Ba13Bi11O36 (P-1) | r2SCAN | V/N 16.7 A^3/atom
GaHTe (Cm) | r2SCAN+rVV10 shifted to the HSE06 gap | real part of the refractive index for E ∥ c at 589 nm 2.67 | n(589 nm, E nearly ⊥ ac) 2.98 | refractive index at 589 nm nearly parallel to a* 2.99
Zr3Ni (Cmcm) | r2SCAN | hyperbolic bandwidth 0.00 eV | mean imaginary dielectric constant ε₂ due to interband transitions at wavelengths of 800 to 2500 nm 51
LiTl2TiCl6 (C2/m) | r2SCAN+U+rVV10 | minimum Ti–Cl interatomic distance 2.42 Å | minimum Li–Cl interatomic distance 2.49 Å | minimum Tl–Cl interatomic distance 3.31 Å
C16H10Se4 (P21/c) | r2SCAN+rVV10 | minimum C–H interatomic distance 1.08 Å | minimum C–C interatomic distance 1.35 Å | minimum C–Se interatomic distance 1.91 Å
Ti4TaC4 (I4/m) | r2SCAN (remark: metallic, and in good metals electrons carry most of the heat) | Pugh's ductility index (B/G) 1.42 | speed of longitudinal sound waves 8.06 km/s | shear sound velocity 4.86 km/s | Debye-averaged speed of sound 5.37 km/s | characteristic Debye temperature Θ 710 K | lower limit of lattice thermal conductivity 1.9 W m-1 K-1
C15H12N2O2 (P-1) | r2SCAN+rVV10 | average C Bader charge 0.28 e | average H Bader charge 0.07 e | average O Bader charge -1.21 e | average N Bader charge -1.29 e
Rb2PdBr2Cl2 (Cmmm) | r2SCAN+rVV10 | occupation n_3p per Cl atom 5.6 | occupied Cl 3p band centre relative to the VBM -2.41 eV
ScMg2Sn3 (Cmmm) | r2SCAN | occupation n_3d per Sc atom 2.1 | DOS-weighted average of E − EF over occupied Sc 3d states -1.88 eV | occupation n_5s per Sn atom 1.6 | DOS-weighted average of E − EF over occupied Sn 5s states -7.45 eV | occupation n_5p per Sn atom 3.2 | DOS-weighted average of E − EF over occupied Sn 5p states -3.12 eV
C6H12O14P2Zn (P-1) | r2SCAN+rVV10 | hydrostatic pressure coefficient of the energy gap -119 meV/GPa | theoretical slope of Eg versus the natural logarithm of volume 2.95 eV | theoretical direct-gap volume deformation potential aV 2.82 eV | bulk modulus B 24.8 GPa
TlAc3O3 (C2/m) | r2SCAN+rVV10 | electric field gradient Vzz at Tl -51.3 ×10²¹ V/m² | asymmetry parameter of the electric field gradient at Tl 0.36
La6N2Se3S (C2/m) | r2SCAN | interband contribution to ε2 at 0.5 eV 13 | interband contribution to ε2 at 0.75 eV 38 | interband contribution to ε2 at 1 eV 22 | interband contribution to ε2 at 1.25 eV 8.5 | interband contribution to ε2 at 1.5 eV 4.5 | interband contribution to ε2 at 2 eV 1.6
rhodium tetrafluoride (P21/c) | HSE06 | largest unsigned sphere-projected magnetic moment among rhodium sites 0.51 μB | largest unsigned sphere-projected magnetic moment among fluorine sites 0.16 μB
C10H8N2 (P21/c) | r2SCAN+rVV10 | V/N 10.1 A^3/atom [measured: volume 10.67 Å³/atom (100 K, diffraction)]
NaSn(AsO4)(CO3) (P21) | r2SCAN | E_f -1.59 eV atom⁻¹
La2Pt4CuZn3 (P-4m2) | r2SCAN | real part ε1 of the complex permittivity for 633 nm light -5.1 | ε2 at 633 nm 15